How well do first-principles methods describe KZnBP2O8 (C2/c)?

### Volume
| source | value | notes |
|---|---|---|
| r2SCAN meta-GGA | 13.03 Å³/atom | calculated |
| experiment | 13.04 Å³/atom | diffraction |